With PET-OMAD-S (machine-learned potential), we obtain for a sheet of WMoO6 (-1% uniaxial strain in its plane, at right angles to a shortest lattice vector) (remark: doubtful) a strain energy of 0.906 meV atom⁻¹ and a uniaxial stress as force per unit width (positive for tension) of -2.283 N/m. Calculations on W2Mo [P-3m1] with PBEsol (remark: without LO-TO splitting) yield a highest Γ-point phonon frequency of 231 cm⁻¹. Calculations on ordered Hf0.5Zr0.5Se2 [C2/m] ((100) in-plane biaxial strain of +1.5%, no out-of-plane cell relaxation) with PBE+D3(BJ) yield an avg. NN distance rNN of 2.683 angstrom, a shortest Hf–X distance (X in the first shell) of 2.679 angstrom and a maximum first-shell Hf–neighbour separation r_max of 2.683 angstrom. With WC, we obtain for SrHfBi2Sb2 [Aem2] ((100) biaxial strain, ε = +3%) a calculated band-gap energy of 0.0 eV. Calculations on ordered K0.5Na0.5HO [Pm] with PBE+D3 (remark: doubtful) yield a harmonic mean of the directional hole effective masses of 1.637 m_0. Calculations on a 2D sheet of ordered W0.5Mo0.5Se2 (+0.75% uniaxial strain along the shortest lattice vector) with GFN1-xTB (tight binding) yield an electron effective mass m* of 0.57 m_0. Calculations on ordered Sc0.75In0.25N [P4/mmm] (uniaxial strain ε = +1% along [100]) with LDA yield a calculated band-gap energy of 0.2 eV. Calculations on ordered AgIn0.5Al0.5Se2 [Ama2] with MACE-MPA-0 (machine-learned potential) yield an atomic volume of 27 Å^3/atom. Calculations on WSe3 [P4/ncc] with PBE yield a density ρ of 5.325 g cm⁻³, an avg. NN distance rNN of 2.366 angstrom, a lattice parameter along the a axis of 6.240 angstrom and an average Se-site bond length (first coordination sphere) of 2.432 angstrom. With PBE, we obtain for HfPd5 [F-43m] an atomic volume of 16 Å^3/atom. Calculations on Sn3TeSe5 [P31m] with rSCAN (remark: doubtful: it includes the strain energy of another functional's geometry) yield an E_f of -0.4 eV per atom. With optB86b-vdW, we obtain for stannite Cu2MnSnS4 [I-42m] a net magnetization of 0.6 μ_B/atom. In experiments on it, the saturation moment per atom is 0.5875 μB (in a saturating field, 1.4 K, vibrating-sample magnetometry). Calculations on MoFe2Al [Fm-3m] with MACE-MPA-0 (machine-learned potential) (remark: not the ground state) yield a bulk modulus B0 of 212 GPa. With PET-OMAD-S (machine-learned potential), we obtain for B4PN3 [P-43m] a shear modulus (VRH average) of 238.6 GPa, a Hill Young's modulus EH of 557.4 GPa, a stiffness matrix element C11 of 533.1 GPa, a stiffness matrix element C12 of 153.7 GPa, a stiffness matrix element C44 of 278.1 GPa and a νH of 0.168. Calculations on Al4Sb3Bi [P-4m2] (with the lattice vectors of Ga4Sb3Bi) with PBE yield a stiffness matrix element C33 of 70.59 GPa, a stiffness matrix element C44 of 34.52 GPa, a νH of 0.257, a polycrystalline longitudinal elastic wave velocity vl of 4.271 km s⁻¹, a transverse acoustic velocity vT in polycrystalline form of 2.441 km s⁻¹ and a ΘD (elastic) of 257.4 K. Calculations on Ba2GaTaO6 [P4/mmm] with WC yield a harmonic mean of the directional hole effective masses of 1.374 m_0. Calculations on ZrTi2O6 [C222] with SevenNet-0 (machine-learned potential) yield an E_f of -3.1 eV per atom. Calculations on MnLi2Sn [Fm-3m] with LDA yield a net magnetization of 0.9 μ_B/atom. With mBJ, we obtain for GaAlO3 [Cm] a harmonic mean of the directional hole effective masses of 4.088 m_0. With PBE, we obtain for HfWGe2Si2 [C2] a calculated band-gap energy of 0.0 eV. Calculations on Li5Ta3Cr3 [Cmcm] with PBE yield a lattice parameter along the a axis of 8.866 angstrom, a unit-cell parameter b of 16.04 angstrom and a lattice constant c of 4.953 angstrom. Calculations on MoTiS4 [P-3m1] (+1.5% biaxial strain in the (0001) plane) with PBE+D3(BJ) yield a calculated band-gap energy of 0.0 eV. Calculations on ordered MgSe0.8Te0.2 [I-4m2] with PBE yield an electron effective mass m* of 0.19 m_0. Calculations on Eu4Ag3InAs4 [P-6m2] (at a pressure of 1 GPa) with LDA yield a volumetric change of -1.677 %. With PBEsol, we obtain for L10 TiGa ((001) in-plane biaxial strain of +2.4%, no out-of-plane cell relaxation) (remark: doubtful) a half-trace of the in-plane stress tensor (compression negative) of 5.964 GPa. With GW (G₀W₀@PBE), we obtain for cubic perovskite PbSnO3 [Pm-3m] (starting symmetry: Pmmm) a calculated band-gap energy of 2.6 eV. Experiment gives PbSnO3 (Fd-3m) a band gap of 2.8 eV (powder, UV-vis diffuse reflectance). With PBE, we obtain for LaYSc2O6 [P4/mmm] an E_f of -3.2 eV per atom. With PET-OMAD-S (machine-learned potential), we obtain for GeAl [Cmmm] an atomic volume of 17 Å^3/atom. With r2SCAN, we obtain for A15 V3Au [Pm-3n] (remark: doubtful: it includes the strain energy of another functional's geometry) an E_f of -0.1 eV per atom. With PBEsol, we obtain for Si [R-3m] (at 10 GPa) an atomic volume of 15 Å^3/atom. As measured, Si (Fd-3m) at ambient pressure has a volume of 20.02 Å³/atom (298 K, diffraction). Calculations on beta-ZnP2 [P21/c] with PBE+D3 (remark: doubtful) yield a harmonic mean of the directional hole effective masses of 0.394 m_0. As measured, it has a hole mass of 4.27 m_e (along a, exciton reflectivity and transmission spectra). With r2SCAN+rVV10, we obtain for InBN2 [Aem2] an electron effective mass m* of 0.47 m_0.